L21 HoCu2In: calculated and measured properties

Volume. Calculations give 17.18 Å³/atom with GGA-PBEsol, 17.31 Å³/atom with r2SCAN+rVV10, 18.47 Å³/atom with MACE-MPA-0 (machine-learned potential) and 17.57 Å³/atom with r²SCAN. Experiment gives 17.77 Å³/atom (diffraction).

Lattice constant a. Calculations give 6.536 Å with GGA-PBEsol. Measurements give 6.576 Å (diffraction).